- cubic strontium chloride, [110] axis strained by -2.4%, remaining dimensions unchanged: rVV10 calculated smallest direct gap 5.161 eV [experiment: unstrained SrCl2 (Fm-3m): band gap 7.5 eV (Cl K and L2)]
- hafnia in Pca2₁, no. 29, uniaxially strained by -3% along [001]: GW (G0W0 from r²SCAN) calculated smallest direct gap 6.458 eV [experiment: unstrained HfO2 (phase not stated): smallest direct gap 5.9 eV]
- AgF₆GaSn in P312, no. 149, cell parameters taken from NaSnGaF₆: DD-RSH-CAM calculated smallest direct gap 6.626 eV
- YLuPBiO8 in I-4m2: HISS calculated smallest direct gap 3.823 eV
- Pb₃S₂Se in P3̄m1, no. 164: HISS+SOC calculated smallest direct gap 0.272 eV
- Fe₂GaV in Fm3̄m, no. 225, -0.75% biaxial strain parallel to (001): r²SCAN+SOC (remark: doubtful: the gap is so narrow that the bands may be crossed or inverted) calculated smallest direct gap 0.409 eV
- Ga3P2As in I-4m2: hybrid DFT (HSE06) calculated smallest direct gap 2.214 eV
- Y3AgO6 in P2/m, on the lattice of La3AgO6: hybrid DFT (HSE06) calculated smallest direct gap 2.089 eV
- ordered BaHf₀.₅Zr₀.₅O₃ in P4/mmm, no. 123, -0.8% biaxial strain parallel to (001): DD-RSH-CAM calculated smallest direct gap 5.984 eV
- AgBr₃Mg in R3̄, no. 148: DD-RSH-CAM calculated smallest direct gap 5.405 eV
- Ag₂CuTaTe₄ in P4̄2m, no. 111, pressurized to 6 GPa: DFT (PBEsol) calculated smallest direct gap 1.025 eV
- K2TlPO4 in Imm2: hybrid DFT (HSE06) calculated smallest direct gap 5.063 eV
- Li₂SSe₂Si in Cmc2₁, no. 36, cell parameters taken from Li₂GeSSe₂: PBEsol+D3 calculated smallest direct gap 2.427 eV
- LaLu3O6 in Pmn21, +2% biaxial strain in the (100) plane: hybrid DFT (HSE06) calculated smallest direct gap 3.961 eV
- F₈Na₆Sr in R3̄, no. 148, cell parameters taken from SrAg₆F₈: B3LYP calculated smallest direct gap 7.564 eV
- ordered K₀.₂₅Rb₀.₇₅SrBi in I4mm, no. 107: AK13 calculated smallest direct gap 2.640 eV
- ordered Zn₂Al₀.₅Ga₁.₅O₅ in Fmm2, no. 42: DFT (r2SCAN) calculated smallest direct gap 1.420 eV
- In3Ga5P8 in R3m: DFT (PBEsol) calculated smallest direct gap 0.805 eV
- ordered Ba₀.₅Sr₂.₅SiO₅ in Fmm2, no. 42, -3.6% biaxial strain parallel to (001): HISS+SOC calculated smallest direct gap 6.130 eV
- As₂BaSb in C2/m, no. 12: hybrid DFT (HSE06) calculated smallest direct gap 1.193 eV
- PbSe₂Sr in P4/mmm, no. 123: hybrid DFT (HSE06) calculated smallest direct gap 1.321 eV
- CaBiBO4 in C2/m: hybrid DFT (HSE06) calculated smallest direct gap 4.783 eV
- Cd2SnSiP4 in I-4, +2.4% biaxial strain in the (110) plane, other dimensions held: mBEEF calculated smallest direct gap 1.375 eV
- GeHgRb₂Se₄ in I4̄2m, no. 121: M06-SX calculated smallest direct gap 2.912 eV
- Mg3Zn2Se5 in R-3m: hybrid DFT (HSE06) calculated smallest direct gap 1.926 eV
- WO3 in P21/c, +2.4% shear strain between [001] and [010]: DFT (r2SCAN) (remark: doubtful: two programs disagree under PBEsol) calculated smallest direct gap 2.235 eV [experiment: unstrained WO3 (monoclinic, P21/c): band gap 2.8 eV]
- AlInN₃Sc in P3m1, no. 156, pressurized to 8 GPa: hybrid DFT (HSE06) calculated smallest direct gap 3.522 eV
- MgO in Fm-3m: GW (G0W0 from HSE06) calculated smallest direct gap 8.193 eV [experiment: band gap 7.8 eV (magnesia)]
- pyrite-type SiO2 in Pa-3: revM11 calculated smallest direct gap 12.94 eV [experiment: SiO2 (P42/mnm): optical gap 8.75 eV (single crystal, 290 K, optical absorption threshold)]
- tetragonal germania, uniaxially strained by +0.8% along [001]: TASK calculated smallest direct gap 3.037 eV [experiment: unstrained GeO2 (rutile, P42/mnm): band gap 4.68 eV]
- pyrite-type stannic oxide in Pa3̄, no. 205, [111] axis strained by +1%, remaining dimensions unchanged: hybrid DFT (HSE06) calculated smallest direct gap 2.639 eV, energy relative to the unstrained cell 1.359 meV/atom, uniaxial stress, positive in tension 3.932 GPa [experiment: unstrained SnO2 (rutile, P42/mnm): band gap 3.8 eV (powder, UV-vis-NIR diffuse reflectance)]
- perovskite potassium trifluorozincate in Pm3̄m, no. 221: hybrid DFT (HSE06) calculated smallest direct gap 8.072 eV